DFT results

When AgNbO3 (Cmcm) (-1% uniaxial strain along [001]) is calculated with HSE06@PBE, the calculated smallest direct gap is 2.888 eV. In the lab, unstrained AgNbO3 (Pbcm) shows a band gap of 2.8 eV (polycrystal, UV-vis absorption).
When Al2Ga2Se3S (P3m1) (1.5 GPa) is calculated with PBE+D3(BJ), the calculated smallest direct gap is 1.622 eV.
We ran PBE0@PBE on an ultrathin sheet of PtZrSn2S4Se4 (uniaxial strain of +3% in the sheet plane, transverse to the shortest primitive vector, no Poisson relaxation) and found that its calculated smallest direct gap is 1.703 eV.
We ran PBE+D3(BJ) on W3MoS8 (P-6m2) (at 8 GPa) and found that its calculated smallest direct gap is 1.661 eV. Experimentally, Mo0.25W0.75S2 (alloy, P63/mmc) has a band gap of 2.27 eV (1 layer, 300 K, scanning tunnelling spectroscopy).
When lithium niobium sulfide (LiNbS3) (R3c) (biaxially strained by -1.5% in the (0001) plane) is calculated with PBE0@PBE, the calculated smallest direct gap is 2.567 eV.
When Mg2SiO4 (Fd-3m) (+1% uniaxial strain along [001]) is calculated with HSE06@PBE, the calculated smallest direct gap is 6.877 eV. In experiments on unstrained Mg2SiO4 (forsterite, Pnma), the band gap is 8.4 eV (single crystal).
When alpha-quartz SiO2 (P3_121) (biaxially strained by -3% in the (0001) plane) is calculated with GW (G₀W₀@PBE), the calculated smallest direct gap is 9.261 eV. Measurements on unstrained SiO2 (P42/mnm) find an optical gap of 8.75 eV (single crystal, 290 K, optical absorption threshold).
We ran GW (G₀W₀@PBE) on rock-salt KCl (Fm-3m) and found that its calculated smallest direct gap is 8.075 eV. In experiments on it, the band gap is 8.5 eV (NaCl type).
When AlCuSiSe4 (I-4) (biaxially strained by +3% in the (001) plane) is calculated with PBEsol, the calculated smallest direct gap is 1.420 eV.
We ran rVV10 on magnesium zinc tin oxide (MgZnSn2O6) (R3) and found that its calculated smallest direct gap is 2.033 eV.
When InSbTe3 (Cm) (0.5 GPa) is calculated with PBEsol (remark: doubtful: the gap is so narrow that the bands may be crossed or inverted), the calculated smallest direct gap is 0.587 eV.
We ran LDA on GeSi3O8 (Cmmm) and found that its calculated smallest direct gap is 3.819 eV.
We ran HSE06 on Au3PS4 (Pmn2_1) (in the Ag3PS4 lattice) and found that its calculated smallest direct gap is 1.961 eV.
When ZnP2O6 (Cc) (under uniaxial strain of -1% in the [100] direction) is calculated with HSE06@PBE, the calculated smallest direct gap is 6.889 eV.
We ran PBEsol on Mg2ZrTiO6 (I4mm) and found that its calculated smallest direct gap is 3.030 eV.
We ran GW (G₀W₀@PBE) on magnesium cadmium zinc oxide (MgCdZnO3) (P3m1) and found that its calculated smallest direct gap is 2.406 eV.
We ran B3LYP on Zn2Cd2S3Se (P3m1) (biaxially strained by +1% in the (0001) plane) and found that its calculated smallest direct gap is 2.196 eV.
We ran GLLB-SC on cubic NaAsF6 (in the NaPF6 lattice) and found that its calculated smallest direct gap is 9.296 eV.
We ran PBE on Ti2ZrS6 (P-3m1) and found that its calculated smallest direct gap is 0.402 eV.
When SiGe (Ama2) (+1.5% [001]/[010] shear strain) is calculated with PBE0, the calculated smallest direct gap is 1.686 eV.
When Ge3Si3N8 (R3) (biaxially strained by +1.5% in the (0001) plane) is calculated with LDA, the calculated smallest direct gap is 3.256 eV.
We ran PBE on cubic perovskite TiSrO3 (biaxially strained by +2% in the (001) plane) and found that its calculated smallest direct gap is 2.105 eV. In the lab, unstrained TiSrO3 (Pm-3m) shows a smallest direct gap of 3.74 eV (photoelectrolysis quantum efficiency).
When lithium tantalum fluoride (LiTaF3) (R-3) (in the LiVF3 lattice) is calculated with MS2, the calculated smallest direct gap is 0.309 eV.
We ran HSE06@PBE on magnesium zinc oxide (MgZn3O4) (P3m1) (biaxially strained by -1% in the (0001) plane) and found that its calculated smallest direct gap is 2.988 eV. As measured, MgZn3O4 (alloy, P63mc) has a band gap of 3.83 eV (film, optical absorption).
When GaInSeTe (P-6m2) (biaxially strained by +1% in the (0001) plane) is calculated with r2SCAN+rVV10, the calculated smallest direct gap is 0.166 eV.
When lithium tin oxide (Li2Sn2O5) (Ccc2) is calculated with HSE06@PBE, the calculated smallest direct gap is 3.584 eV.
When SnZrTi2O8 (Pmm2) (at 3 GPa) is calculated with PBEsol, the calculated smallest direct gap is 2.346 eV.
We ran HSE06@PBE on rutile ZnF2 (P4_2/mnm) (under uniaxial strain of +1.6% in the [100] direction, other dimensions fixed) and found that its calculated smallest direct gap is 6.086 eV. Measurements on unstrained ZnF2 (P42/mnm) find a band gap of 7.0 eV.
When gallium aluminum oxide (GaAlO3) (Cm) (biaxially strained by +1.5% in the (001) plane) is calculated with PBE, the calculated smallest direct gap is 3.156 eV. As measured, GaAlO3 (alloy, R-3c) has a band gap of 6.45 eV (film, XPS energy-loss onset).
We ran PBEsol on rutile SnO2 (P42/mnm) and found that its calculated smallest direct gap is 0.241 eV. When SnO2 (P42/mnm) is measured, the band gap is 3.6 eV (tetragonal).
When Ge3SiO8 (P2) is calculated with HSE06@PBE, the calculated smallest direct gap is 4.375 eV.
We ran HSE06 on vanadium oxide (V2O5) (C2/c) (in the Nb2O5 lattice) and found that its calculated smallest direct gap is 3.576 eV. As measured, unstrained V2O5 (Pmmn) has a smallest direct gap of 2.3 eV (powder, diffuse reflectance).